{"formula": "Zr3Hf2YN6(100) surface", "sg": "No. 12", "case": "13.7 Å thick film", "xc": "HISS", "remark": "doubtful: it includes the strain energy of another functional's geometry", "surface energy per unit area [J m⁻²]": 1.74}
{"formula": "Y3Ir2In4", "sg": "P-6", "case": "Au substituting for Ir (next to 3 In and 6 Y), 25% Au", "xc": "DFT (LDA)", "D(E) averaged from about 0.4 eV below to about 0.4 eV above EF [states/eV per atom]": 0.531}
{"formula": "AuY2P2O", "sg": "No. 12", "xc": "DFT-r2SCAN", "formation energy per atom [eV/atom]": -1.89}
{"formula": "Sc4S", "sg": "No. 166", "xc": "DFT-PBEsol", "remark": "without LO-TO splitting", "highest phonon wavenumber at q = 0 (without LO–TO splitting) [1/cm]": 361}
{"formula": "CdBr2", "case": "Tl_Cd defect in a sheet, 1 out of 12", "xc": "HSE12s", "theoretical largest spacing between adjacent energy levels near the Fermi level [eV]": 2.311, "theoretical E_LUMO − E_HOMO [eV]": 0.808, "total spin moment per cell [Bohr magnetons]": 1, "largest local magnetic moment (spin contribution) [Bohr magnetons]": 0.347}
{"formula": "gersdorffite-Pca21 (NiAsS)", "case": "(100)-oriented surface, 5.6 Å thick film", "xc": "DFT-HSE06", "remark": "doubtful", "electron affinity χ [eV]": 5.14}
{"formula": "Cu3Pt", "sg": "No. 139", "xc": "DFT-r2SCAN", "formation energy per atom [eV/atom]": -0.14, "lab value": "Cu3Pt (Pm-3m): formation enthalpy = -43.2 kJ/mol"}
{"formula": "Mo2VSe6", "sg": "Cm", "case": "sheet, 1 layer", "xc": "BEEF-vdW", "largest local magnetic moment (spin contribution) [Bohr magnetons]": 0.734}
{"formula": "CsVCl6", "sg": "C2/m", "case": "(010) surface, 17.2 Å film", "xc": "DFT-HSE06", "theoretical band-gap energy [eV]": 1.95}
{"formula": "Cu6Ba2P3(10-10) surface", "sg": "No. 189", "case": "20.0 Å thick film", "xc": "DFT-PBEsol", "theoretical band-gap energy [eV]": 0.00}
{"formula": "Cu5Pd4(010) surface", "sg": "No. 71", "case": "8.0 Å thick film", "xc": "DFT (LDA)", "remark": "doubtful: it includes the strain energy of another functional's geometry", "surface energy per unit area [J m⁻²]": 2.27}
{"formula": "In4S5Br", "case": "two-dimensional (2D) nanosheet, intermediate pair configuration", "xc": "DFT-r2SCAN", "remark": "doubtful: the reference from which the result counts may be unsound", "pair interaction energy E_int (negative values indicate attraction) [eV]": -0.105}
{"formula": "KHBr2", "sg": "No. 140", "case": "Cl_Br defect, 1 out of 16", "xc": "PET-OMat-S (machine-learned potential)", "ΔE_sub [eV]": -0.55}
{"formula": "W2NbGe2Si4(110) surface", "sg": "No. 107", "case": "9.2 Å thick film", "xc": "DFT-r2SCAN", "work function [eV]": 4.24}
{"formula": "Ni2Fe", "sg": "No. 164", "case": "Fe_Ni^{0} defect, simulation box of 27 atoms", "xc": "DFT-r2SCAN", "D(E) averaged from about 0.4 eV below to about 0.4 eV above EF [states/eV per atom]": 0.829, "spin polarization near the Fermi level [%]": -66.84, "total spin moment per cell [Bohr magnetons]": 40.48, "largest local magnetic moment (spin contribution) [Bohr magnetons]": 3.092}
{"formula": "La3ZnN", "sg": "R-3c", "case": "B substituting for N, 1 in 6", "xc": "DFT-r2SCAN", "remark": "doubtful", "ΔE_sub [eV]": 4.14}
{"formula": "Na3BS3", "sg": "C2/c", "case": "P substituting for S (site 2 of 2), 1 in 12", "xc": "DFT-PBEsol", "total spin moment per cell [Bohr magnetons]": 1, "largest local magnetic moment (spin contribution) [Bohr magnetons]": 0.244}
{"formula": "Pt3VS2Se6", "case": "Bi_S defect (next to 3 Pt) in a sheet, 1 out of 6", "xc": "DFT-PBEsol", "ΔE_sub [eV]": 0.89}
{"formula": "Ni4Sc3Ge4", "sg": "No. 71", "case": "As_Ge defect (9-fold site), 1 out of 12", "xc": "DFT-PBEsol", "ΔE_sub [eV]": -0.66}
{"formula": "hexagonal AlCsF4", "case": "Ga_Al defect, 1 out of 6", "xc": "r2SCAN+D3(BJ)-ATM", "ΔE_sub [eV]": 3.82}
{"formula": "SnTe", "sg": "No. 62", "case": "two-dimensional (2D) nanosheet, 2 layers thick", "xc": "DFT-r2SCAN", "E_vac − E_VBM [eV]": 4.14}
{"formula": "half-Heusler PdMgSb(110) surface", "sg": "No. 216", "case": "19.9 Å thick film", "xc": "r2SCAN+SOC", "work function [eV]": 4.43}
{"formula": "InScN2", "sg": "No. 47", "case": "V_N^{0} defect (next to 6 In), 24-atom simulation cell, with respect to the elemental phases", "xc": "DFT-r2SCAN", "E_form [eV]": 2.31}
{"formula": "La8As3PSe4", "sg": "No. 166", "case": "Hf_La defect (next to 2 As, 1 P and 3 Se), 1 out of 16", "xc": "r2SCAN+SOC", "D(E) averaged from about 0.4 eV below to about 0.4 eV above EF [states/eV per atom]": 0.430}